First-principles data

Crystal; Symmetry; System; Theory; Remark; Result; experiment
β-Co; -; -; vdW-DF-cx; -; "elastic stiffness constant C12 196.9 GPa; elastic stiffness constant C44 169.3 GPa; largest single-site spin moment (m_max) 1.601 μB"; "C12 = 160 GPa (298 K), C44 = 92 GPa (298 K); Co (cubic close-packed (fcc), nanocrystalline, Fm-3m): ordered moment = 1.8 μB (film, 21.6 nm, for Co, 300 K, SQUID magnetometry)"
FeMo; Pm-3m; -; r2SCAN; -; "elastic stiffness constant C12 169.9 GPa; elastic stiffness constant C44 100.8 GPa; largest single-site spin moment (m_max) 2.576 μB; ν (Hill average) 0.337; longitudinal sound velocity v_l (polycrystalline) 5.696 km s⁻¹; transverse elastic wave velocity in the polycrystal 2.823 km s⁻¹"; -
cubic Co₃Nb; Pm-3m, #221; on the lattice of NbIr3; PBEsol; -; "elastic stiffness constant C12 50.19 GPa; elastic stiffness constant C44 74.20 GPa; largest single-site spin moment (m_max) 0.824 μB"; -
fcc Fe; Fm-3m; -; PBE; not the ground state; "elastic stiffness constant C12 151.5 GPa; largest single-site spin moment (m_max) 1.005 μB"; C12 = 122 GPa (γ (fcc), single crystal, 1428 K, adiabatic, approximate), ordered moment = 0.7 μB (fcc, for Fe, metastable fcc phase)
AuMn; Pm-3m; -; WC; not the ground state; "elastic stiffness constant C12 122.8 GPa; elastic stiffness constant C44 76.94 GPa; largest single-site spin moment (m_max) 4.058 μB; ν (Hill average) 0.364"; AuMn (distorted CsCl type, P4/mmm): ordered moment = 3.5 μB (for Mn)
tetragonal O₂Ti; P4₂/mnm, #136; on the lattice of SnO2; PBEsol; doubtful; "elastic stiffness constant C12 33.72 GPa; ν (Hill average) 0.181; longitudinal sound velocity v_l (polycrystalline) 7.450 km s⁻¹"; unstrained O2Ti (rutile, P42/mnm): C12 = 177 GPa (298 K), Poisson's ratio = 0.278 (single crystal, 298 K, Hill average from single-crystal constants, ultrasonic pulse), longitudinal speed of sound = 9400 m/s (average value)
cubic Ni; Fm-3m, #225; -; AM05; -; "elastic stiffness constant C12 182.4 GPa; elastic stiffness constant C44 149.6 GPa; largest single-site spin moment (m_max) 0.583 μB"; C12 = 154.9 GPa (single crystal, 300 K), C44 = 125 GPa (fcc), ordered moment = 0.6 μB (for Ni, reduced to saturation at 0 K)
cubic CrN; -; -; PBEsol; not the ground state; "elastic stiffness constant C12 85.32 GPa; elastic stiffness constant C44 64.96 GPa; largest single-site spin moment (m_max) 1.834 μB; ν (Hill average) 0.291; longitudinal sound velocity v_l (polycrystalline) 7.088 km s⁻¹; transverse elastic wave velocity in the polycrystal 3.847 km s⁻¹"; "ordered moment = 2.4 μB (for Cr, in the orthorhombic phase below the Néel point, by neutron diffraction); CrN (Fm-3m): Poisson's ratio = 0.22 (film)"
tetragonal CoCuNi; I4mm, #107; -; PBEsol; -; "elastic stiffness constant C12 83.88 GPa; elastic stiffness constant C13 168.5 GPa; elastic stiffness constant C33 269.8 GPa; elastic stiffness constant C44 130.9 GPa; largest single-site spin moment (m_max) 1.628 μB; ν (Hill average) 0.303"; -
Mo; Im-3m; -; PBE; doubtful; elastic stiffness constant C12 161.0 GPa; C12 = 176 GPa (bcc, single crystal, 298 K)
cubic Mn₃Pt; Pm-3m, #221; -; PBEsol; not the ground state; "elastic stiffness constant C12 204.1 GPa; elastic stiffness constant C44 249.1 GPa; largest single-site spin moment (m_max) 0.567 μB; ν (Hill average) 0.229; longitudinal sound velocity v_l (polycrystalline) 6.541 km s⁻¹; transverse elastic wave velocity in the polycrystal 3.878 km s⁻¹"; ordered moment = 3 μB (for Mn, give or take 0.3, at 77 K, by neutron diffraction, on a powder)
VNbS4; P-6m2; -; rVV10; -; "elastic stiffness constant C12 55.16 GPa; elastic stiffness constant C13 13.10 GPa; elastic stiffness constant C33 51.50 GPa; elastic stiffness constant C44 6.39 GPa"; -
cubic Co₂SnV; Fm-3m, #225; -; PBEsol; -; "elastic stiffness constant C12 171.3 GPa; elastic stiffness constant C44 104.4 GPa; largest single-site spin moment (m_max) 1.017 μB; ν (Hill average) 0.341; longitudinal sound velocity v_l (polycrystalline) 5.639 km s⁻¹; transverse elastic wave velocity in the polycrystal 2.770 km s⁻¹"; -
L10 FeNi; P4/mmm, #123; -; PBEsol; -; "elastic stiffness constant C12 45.28 GPa; elastic stiffness constant C13 163.7 GPa; elastic stiffness constant C33 336.9 GPa; elastic stiffness constant C44 143.1 GPa; largest single-site spin moment (m_max) 2.533 μB; ν (Hill average) 0.288"; Fe0.5Ni0.5 (alloy, Fm-3m): ordered moment = 2.6 μB (for Fe, neutron diffraction and magnetometry)
RuMn; Pm-3m; -; PBE; -; "elastic stiffness constant C12 168.2 GPa; elastic stiffness constant C44 151.4 GPa; largest single-site spin moment (m_max) 3.037 μB; ν (Hill average) 0.283; longitudinal sound velocity v_l (polycrystalline) 6.029 km s⁻¹; transverse elastic wave velocity in the polycrystal 3.314 km s⁻¹"; -
cubic PPr; Fm-3m, #225; -; PBE; -; "elastic stiffness constant C12 13.03 GPa; elastic stiffness constant C44 31.21 GPa; largest single-site spin moment (m_max) 1.855 μB"; -